Comparing methods with experiment: volume

inverse perovskite Sm3InN. Calculations give 24.05 Å³/atom with r2SCAN, 25.12 Å³/atom with PBE and 24.34 Å³/atom with PET-OMat-S (machine-learned potential). Measurements give 23.64 Å³/atom (diffraction).

VO(PO4) (Pnma). Calculations give 13.79 Å³/atom with r2SCAN. In the lab it is 11.87 Å³/atom (diffraction).

Ag2PSe3 (P212121). Calculations give 23.14 Å³/atom with r2SCAN. In the lab it is 22.54 Å³/atom (diffraction).

AuBe (P213). Calculations give 12.37 Å³/atom with LDA, 12.84 Å³/atom with HSE06, 12.87 Å³/atom with r2SCAN, 13.09 Å³/atom with PBE and 12.8 Å³/atom with PBEsol. Measurements give 12.71 Å³/atom (diffraction).

YBO3 (Cmcm). Calculations give 10.84 Å³/atom with HSE06, 10.83 Å³/atom with r2SCAN+rVV10, 10.86 Å³/atom with the RPA on the volume (on r2SCAN's orbitals) and 10.9 Å³/atom with r2SCAN. Measurements give 10.89 Å³/atom (diffraction) and 10.89 Å³/atom (diffraction).

elpasolite Cs2AgSbCl6. Calculations give 29.49 Å³/atom with PBEsol, 27.99 Å³/atom with LDA, 31.88 Å³/atom with PBE, 30.58 Å³/atom with r2SCAN and 31.48 Å³/atom with HSE06. Measurements give 30.32 Å³/atom (213 K, diffraction).

CeIr3Si2 (Imma). Calculations give 16.38 Å³/atom with r2SCAN and 16.55 Å³/atom with PBE. In the lab it is 16.33 Å³/atom (diffraction).

Eu2GeB2O8 (Pbcn). Calculations give 10.91 Å³/atom with r2SCAN. Measurements give 10.80 Å³/atom (293 K, diffraction).

Ba5Ge3 (P4/ncc). Calculations give 38.21 Å³/atom with r2SCAN and 36.06 Å³/atom with PBEsol. In the lab it is 37.54 Å³/atom (298 K, diffraction).

C16H14IN3O2 (P1). Calculations give 10.36 Å³/atom with r2SCAN+D3(BJ) and 10.22 Å³/atom with r2SCAN+rVV10. In the lab it is 10.90 Å³/atom (293 K, diffraction).

C7H5Cl2O2Re (P21/m). Calculations give 12.52 Å³/atom with r2SCAN+rVV10. Experiment gives 13.45 Å³/atom (293 K, diffraction).

kukharenkoite-(La) (Ba2La(CO3)3F). Calculations give 13.65 Å³/atom with r2SCAN. In the lab it is 13.68 Å³/atom (diffraction).